formula & space group & case & experimental value & theory & remark & result \\
\hline
MoNbS2Se2 & P-6m2, hexagonal & - & - & SevenNet-0 (machine-learned potential) & doubtful: it includes the strain energy of another functional's geometry & E_form -0.87 eV per atom \\
SrBi3 & Pm-3m, cubic & - & - & PW91 & - & atomic volume 33.0 Å³/atom \\
h-WO3 & P6/mmm, hexagonal & applied [11-20]–[1-100] shear of +1.5% & unstrained WO3 (P21/c): smallest direct gap 3.5 eV (direct optical gap, photoelectrochemical) & HSE06@PBE & - & theoretical min. direct gap 2.880 eV \\
AlB2-type LuB2 & - & - & - & DFT (LDA) & - & density of states within about 0.2 eV of the Fermi energy 0.298 states/eV per atom; mean Fermi velocity ⟨vF⟩ 6.754 10⁵ m/s \\
CaAuAs & P63/mmc & +2% biaxial strain in the (10-10) plane & - & DFT-PBEsol & without LO-TO splitting & highest optical phonon frequency at Γ 205 cm-1 \\
Zn2Ga3AlO8 & R-3m & +1.5% biaxial strain in the (0001) plane & - & DFT-PBEsol & - & electron effective mass 0.25 m₀ \\
BaSnZr2O6 & P4/mmm, tetragonal & at p = 2 GPa & - & HSE06@PBE & - & theoretical min. direct gap 4.297 eV \\
Bi2O2Te & R3m, rhombohedral & - & - & rev-vdW-DF2 & - & atomic volume 21.6 Å³/atom \\
Au2PdIn3Sn6 & Cm, monoclinic & -0.75% (100) biaxial strain & - & DFT-PBEsol & - & longest Au bond length in the first coordination shell 2.927 Å; strain perpendicular to the (100) plane 1.129 % \\
GaSe & - & 2D sheet, uniaxially strained by +1.6% along a shortest lattice vector & - & DFT-PBEsol & - & valence band maximum below the vacuum level 5.85 eV \\
RbLaAsCl & R3m, rhombohedral & with the lattice vectors of CsLaAsCl & - & PBE0@PBE & - & theoretical min. direct gap 3.417 eV \\
NbSi6C7 & R3m, rhombohedral & -1% (0001) biaxial strain & - & DFT-PBE & - & atomic volume 10.9 Å³/atom \\
KPb2 & Fd-3m, cubic & - & KPb2 (P63/mmc): volume 34.44 Å³/atom (diffraction) & TPSS & - & atomic volume 36.2 Å³/atom \\
BaAl2ZrO6 & R32, rhombohedral & at p = 4 GPa & - & rigid-ion Morse (force field) & - & atomic volume 10.7 Å³/atom \\
monoclinic ZrO2 & P2_1/c, monoclinic & -4.5% (001) biaxial strain & - & DFT-PBEsol & - & electron effective mass 2.20 m₀ \\
Ni3Ga4 & C2/m & - & Ni3Ga4 (Ia-3d): volume 13.27 Å³/atom (diffraction) & DFT-PBEsol & - & atomic volume 14.0 Å³/atom \\
wurtzite BP & - & - & BP (F-43m): bulk modulus 175 GPa (polycrystal, 298 K) & GFN1-xTB (tight binding) & - & bulk elastic modulus 163 GPa \\
BaSrHf2O6 & Fm-3m, cubic & - & - & DFT-PBE & - & atomic volume 14.7 Å³/atom \\
In2GaSe3 & Immm, orthorhombic & - & - & PET-MAD-S 1.6 (machine-learned potential) & - & G_Hill 22.72 GPa; polycrystalline Young's modulus (Hill) 58.39 GPa; ν (Hill average) 0.285; longitudinal wave speed cL in a polycrystal 3.488 km s⁻¹; isotropic aggregate VS 1.912 km s⁻¹; Debye temperature from elastic wave velocities 220.4 K \\
Mo2SSe3 & P-6m2, hexagonal & -1.5% (0001) biaxial strain & - & MS2 & - & electron effective mass 0.60 m₀ \\
Sr2SnTiO6 & P4/mmm, tetragonal & - & - & rigid-ion Morse (force field) & - & atomic volume 12.8 Å³/atom \\
AuSn2Sb2 & Aea2 & +1% biaxial strain in the (001) plane & - & DFT-PBE & doubtful & density of states within about 0.2 eV of the Fermi energy 0.467 states/eV per atom \\
AgInBi2 & Immm, orthorhombic & - & - & SCAN & doubtful: it includes the strain energy of another functional's geometry & E_form 0.16 eV per atom \\
TiMo3Se3Te5 & P3m1 & - & - & SCAN & - & density of states within about 0.4 eV of the Fermi energy 0.277 states/eV per atom \\
Ti2Rh5Ni2Al5 & P4mm, tetragonal & - & - & DFT-PBEsol & - & density of states within about 0.4 eV of the Fermi energy 0.584 states/eV per atom \\
W3MoSe4Te4 & Pm, monoclinic & +1.2% [100] uniaxial strain & - & HSE06@PBE & - & theoretical min. direct gap 1.364 eV \\
NiBi & P6_3/mmc, hexagonal & with the lattice vectors of NiSb & - & DFT (LDA) & - & density of states within about 0.2 eV of the Fermi energy 0.517 states/eV per atom; mean Fermi velocity ⟨vF⟩ 7.021 10⁵ m/s; largest local spin magnetic moment μ_spin 0.000 Bohr magnetons \\
In3GaP4 & Amm2 & on the lattice of In3GaAs4 & - & DFT-PBEsol & - & G_Hill 31.43 GPa; polycrystalline Young's modulus (Hill) 73.62 GPa; ν (Hill average) 0.171; longitudinal wave speed cL in a polycrystal 4.359 km s⁻¹; isotropic aggregate VS 2.746 km s⁻¹; Debye temperature from elastic wave velocities 300.7 K \\
TaNbC2 & P4/mmm, tetragonal & - & - & MACE-MPA-0 (machine-learned potential) & - & E_form -0.59 eV per atom \\
Pt2ZnSn & F-43m, cubic & at p = 8 GPa & - & PET-OMAD-S (machine-learned potential) & - & lowest optical phonon frequency at Γ (imaginary shown as negative) 112.6 cm-1 \\
KLaTiO4 & P4/nmm & at 2.5 GPa & - & DFT-PBEsol & - & static k value 22.5 \\
NaAgIn2S4 & C2/m, monoclinic & at p = 2 GPa & - & DFT-PBEsol & - & theoretical band gap 0.95 eV \\